Calculated properties

[DFT (r2SCAN)] GaBSb2 [P-4m2, #115] (remark: without LO-TO splitting): highest phonon wavenumber at q = 0 (without LO–TO splitting) = 527 cm-1
[DFT-PBEsol] CdZnO2 [P3m1, #156], biaxially strained by -2.25% in the (0001) plane (remark: without LO-TO splitting): highest phonon wavenumber at q = 0 (without LO–TO splitting) = 558 cm-1
[EAM (force field)] CoNiCu2 [P4mm, #99] (remark: without LO-TO splitting): highest phonon wavenumber at q = 0 (without LO–TO splitting) = 301 cm-1
[PET-OMAD-S (machine-learned potential)] Pt2TaSi [Pmc21, #26] (remark: without LO-TO splitting): highest phonon wavenumber at q = 0 (without LO–TO splitting) = 344 cm-1
[DFT-PBE] rhombohedral elemental antimony, ε_[11-20] = -2%, uniaxial (remark: without LO-TO splitting): highest phonon wavenumber at q = 0 (without LO–TO splitting) = 153 cm-1; vs experiment: unstrained Sb (rhombohedral beta-phase (grey arsenic type), R-3m): highest zone-centre phonon = 149.2 cm⁻¹ (Raman spectroscopy)
[SevenNet-0 (machine-learned potential)] Sr2ZrRuO6 [P4/mmm] (remark: without LO-TO splitting): highest phonon wavenumber at q = 0 (without LO–TO splitting) = 745 cm-1
[rev-vdW-DF2] GeSiC2 [P-6m2] (remark: without LO-TO splitting): highest phonon wavenumber at q = 0 (without LO–TO splitting) = 910 cm-1
[Tersoff (force field)] SiGe [Pmma, #51], biaxially strained by +2.4% in the (100) plane (remark: without LO-TO splitting): highest phonon wavenumber at q = 0 (without LO–TO splitting) = 496 cm-1; vs experiment: Si0.5Ge0.5 (diamond-type random alloy, Fd-3m): highest zone-centre phonon = 490 cm⁻¹ (film, 300 K, Raman scattering)
[DFT-PBE] Zn2SSe [P-4m2, #115] (remark: without LO-TO splitting): highest phonon wavenumber at q = 0 (without LO–TO splitting) = 270 cm-1
[PET-OMat-S (machine-learned potential)] In5P3As2 [R3m] (remark: without LO-TO splitting): highest phonon wavenumber at q = 0 (without LO–TO splitting) = 308 cm-1
[PBE+D3(BJ)] Hg6SeS2Te3 [P31m, #157] (remark: without LO-TO splitting): highest phonon wavenumber at q = 0 (without LO–TO splitting) = 247 cm-1
[DFT (r2SCAN)] PbSi5Ge6 [C2, #5] (remark: without LO-TO splitting): highest phonon wavenumber at q = 0 (without LO–TO splitting) = 408 cm-1
[EAM (force field)] CoCuAl [Pmmm] (remark: without LO-TO splitting): highest phonon wavenumber at q = 0 (without LO–TO splitting) = 351 cm-1
[DFT (r2SCAN)] ZrW2 [Fd-3m, #227] (remark: without LO-TO splitting): highest phonon wavenumber at q = 0 (without LO–TO splitting) = 258 cm-1
[SevenNet-l3i5 (machine-learned potential)] CrHfN2 [P4/mmm, #123] (remark: without LO-TO splitting): highest phonon wavenumber at q = 0 (without LO–TO splitting) = 474 cm-1
[DFT-PBEsol] LiSbTe2 [P-3m1], -1% uniaxial strain along [0001] (remark: without LO-TO splitting): highest phonon wavenumber at q = 0 (without LO–TO splitting) = 256 cm-1
[DFT-PBEsol] vanadium(IV) selenide (VSe2), atomically thin sheet (remark: without LO-TO splitting): highest phonon wavenumber at q = 0 (without LO–TO splitting) = 352 cm-1
[DFT-PBEsol] BaCaZr2O6 [Pmm2] (remark: without LO-TO splitting): highest phonon wavenumber at q = 0 (without LO–TO splitting) = 744 cm-1
[DFT-PBE] hexagonal diamond Sn [P63/mmc] (remark: without LO-TO splitting): highest phonon wavenumber at q = 0 (without LO–TO splitting) = 180 cm-1; vs experiment: Sn (beta-Sn, body-centred tetragonal, I41/amd): highest zone-centre phonon = 125.1 cm⁻¹ (300 K, Raman scattering)
[DFT-PBEsol] GeSi2 [P3m1, #156], biaxially strained by -1.6% in the (11-20) plane (remark: without LO-TO splitting): highest phonon wavenumber at q = 0 (without LO–TO splitting) = 500 cm-1
[PBE+D3(BJ)] InGa3Te2Se2 [P3m1] (remark: without LO-TO splitting): highest phonon wavenumber at q = 0 (without LO–TO splitting) = 287 cm-1
[DFT-PBEsol] VPtSi [F-43m] (remark: without LO-TO splitting): highest phonon wavenumber at q = 0 (without LO–TO splitting) = 292 cm-1
[DFT-PBEsol] CuAu-ordered Ga2AsSb [P-4m2] (remark: without LO-TO splitting): highest phonon wavenumber at q = 0 (without LO–TO splitting) = 243 cm-1
[PBE+D3(BJ)] NaCl-type zinc monoselenide (remark: without LO-TO splitting): highest phonon wavenumber at q = 0 (without LO–TO splitting) = 86 cm-1; vs experiment: ZnSe (zincblende, F-43m): highest zone-centre phonon = 207 cm⁻¹ (Raman scattering)
[PET-OMAD-S (machine-learned potential)] TaMo5 [P2/m, #10] (remark: without LO-TO splitting): highest phonon wavenumber at q = 0 (without LO–TO splitting) = 250 cm-1
[MACE-MPA-0+D3(BJ) (machine-learned potential)] MgZnAl4O8 [F-43m, #216] (remark: without LO-TO splitting): highest phonon wavenumber at q = 0 (without LO–TO splitting) = 746 cm-1
[PET-OMat-S+D3(BJ) (machine-learned potential)] Al3As2Sb [P3m1], -4.5% biaxial strain in the (11-20) plane (remark: without LO-TO splitting): highest phonon wavenumber at q = 0 (without LO–TO splitting) = 396 cm-1
[MACE-MPA-0 (machine-learned potential)] CaRu2PAs [I4mm, #107] (remark: without LO-TO splitting): highest phonon wavenumber at q = 0 (without LO–TO splitting) = 309 cm-1
[DFT-PBE] rock-salt hafnium(IV) carbide [Fm-3m, #225], uniaxial strain ∥ [001]: +2%, transverse dimensions constant (remark: without LO-TO splitting): highest phonon wavenumber at q = 0 (without LO–TO splitting) = 427 cm-1
[MACE-MPA-0 (machine-learned potential)] SrAl2HfO6 [Imm2, #44] (remark: without LO-TO splitting): highest phonon wavenumber at q = 0 (without LO–TO splitting) = 763 cm-1
[revPBE] cubic CsO4Cl, under biaxial strain of +3.6% in the (111) plane, other dimensions fixed (remark: without LO-TO splitting): highest phonon wavenumber at q = 0 (without LO–TO splitting) = 997 cm-1
[DFT-PBEsol] Li2PdO2 [Immm, #71] (remark: without LO-TO splitting): highest phonon wavenumber at q = 0 (without LO–TO splitting) = 616 cm-1